Simulation summary

| compound | space group | case | theory | result | measured |
|---|---|---|---|---|---|
| AlB2-type B$_{2}$Mg | - | - | PBEsol | density of states within about 0.2 eV of the Fermi level 0.233 states/eV per atom; mean Fermi velocity 8.449 10⁵ m/s | - |
| Bi$_{2}$CaMg$_{2}$ | P-3m1, #164 | uniaxial [1-100] strain of -0.5% | r²SCAN0 | calculated smallest direct gap 2.113 eV | - |
| zincblende HgSe | - | - | PBE+U | shear modulus (Hill average) 13.80 GPa; Young's modulus (Hill average) 37.36 GPa; elastic constant C11 52.11 GPa; elastic constant C12 37.64 GPa; elastic constant C44 21.23 GPa | shear modulus = 14.8 GPa (isotropic average of measured elastic constants), C11 = 62.2 GPa (ultrasonic wave velocities), C12 = 46.4 GPa (ultrasonic), C44 = 23.07 GPa (0 K, 10 MHz ultrasonic pulse-echo) |
| SiO2 | C2/m | - | TPSS | calculated smallest direct gap 6.042 eV | SiO2 (P42/mnm): optical gap = 8.75 eV (single crystal, 290 K, optical absorption threshold) |
| 2H-CSi | - | starting from the wurtzite structure | PBE+D3 | bulk modulus 218 GPa | CSi (phase not stated): bulk modulus = 220 GPa (approximate) |
| Al$_{2}$InSb$_{3}$ | Imm2, #44 | - | PBE | calculated band gap 0.64 eV | - |
| Bi$_{2}$FeLaO$_{6}$ | R3, #146 | external pressure of 10 GPa | PBE0 | calculated band gap 3.93 eV | - |
| Co$_{4}$P$_{4}$Tb$_{3}$ | Pmmm, #47 | - | PBE | volume 15.5 Å³/atom | - |